DFT results

tetragonal TiGeO<sub>4</sub> (space group I-4m2, tetragonal) (+2.4% biaxial strain in the (001) plane) was studied in r²SCAN, where its theoretical lowest direct band-gap energy E<sub>dir</sub> equals 3.046 eV.

Within GW (G0W0 from PBEsol), trigonal ScCu<sub>3</sub>In<sub>2</sub>O<sub>6</sub> (space group P-3m1, trigonal) is found to have a theoretical lowest direct band-gap energy E<sub>dir</sub> of 2.169 eV.

CdHg2Zn2Se5 (space group I-4m2) (-1% biaxial strain in the (001) plane) was studied in HSE06, where its theoretical lowest direct band-gap energy E<sub>dir</sub> equals 0.941 eV.

Within GW (G0W0 from PBEsol), rhombohedral SbN<sub>9</sub> (space group R-3, rhombohedral) (at 6 GPa) is found to have a theoretical lowest direct band-gap energy E<sub>dir</sub> of 3.566 eV.

triclinic Zn<sub>2</sub>SiGePAs<sub>3</sub> (space group P1, triclinic) was studied in r2SCAN+D3(BJ)-ATM, where its theoretical lowest direct band-gap energy E<sub>dir</sub> equals 1.440 eV.

In the lab, Y2S3 (monoclinic, P21/m) shows a band gap of 2.58 eV. orthorhombic Y<sub>2</sub>S<sub>3</sub> (space group Fddd, orthorhombic) was studied in HSE06, where its theoretical lowest direct band-gap energy E<sub>dir</sub> equals 2.797 eV.

Within HSE06, SrMg2Bi2 (space group I4/mmm) is found to have a theoretical lowest direct band-gap energy E<sub>dir</sub> of 0.527 eV and a median energy of optical excitations of 3.209 eV.

Within HISS, triclinic AsTeS<sub>2</sub> (space group P1, triclinic) is found to have a theoretical lowest direct band-gap energy E<sub>dir</sub> of 1.353 eV.

In experiments on Li0.5Ag0.5GaSe2 (alloy, I-42d), the band gap is 2.2 eV. LiAgGa2Se4 (space group I-42m) was studied in HSE06, where its theoretical lowest direct band-gap energy E<sub>dir</sub> equals 1.714 eV.

orthorhombic Sr<sub>4</sub>SeTe<sub>3</sub> (space group Cmmm, orthorhombic) was studied in MS2, where its theoretical lowest direct band-gap energy E<sub>dir</sub> equals 2.071 eV.

Within HSE06, monoclinic Cs<sub>3</sub>KAu<sub>2</sub>AsP (space group Pm, monoclinic) (+2% biaxial strain in the (001) plane) is found to have a theoretical lowest direct band-gap energy E<sub>dir</sub> of 1.513 eV.

SnGe3Si8 (space group P3m1) was studied in HISS+SOC, where its theoretical lowest direct band-gap energy E<sub>dir</sub> equals 1.072 eV.

rhombohedral SrAg<sub>2</sub>PbCl<sub>6</sub> (space group R-3, rhombohedral) (at 1.5 GPa) was studied in r²SCAN, where its theoretical lowest direct band-gap energy E<sub>dir</sub> equals 3.948 eV.

Experiment gives CdS (P63mc) a band gap of 2.5 eV. orthorhombic CdS (space group Pmmn, orthorhombic) was studied in mBJ, where its theoretical lowest direct band-gap energy E<sub>dir</sub> equals 2.733 eV.

Hf2ZrSnSe8 (space group P3m1) (+3.6% shear strain between [11-20] and [0001]) was studied in optB88-vdW, where its theoretical lowest direct band-gap energy E<sub>dir</sub> equals 0.941 eV.

Within HSE06, Al3PBiSb (space group P3m1) is found to have a theoretical lowest direct band-gap energy E<sub>dir</sub> of 0.391 eV, a harmonic mean of the directional hole effective masses of 0.176 m_0, an isotropic shear modulus μ (Hill approximation) of 34.01 GPa, a Young's modulus (Voigt–Reuss–Hill average) of 85.75 GPa, an elastic stiffness coefficient c<sub>11</sub> of 109.5 GPa and an elastic stiffness coefficient c<sub>12</sub> of 35.98 GPa.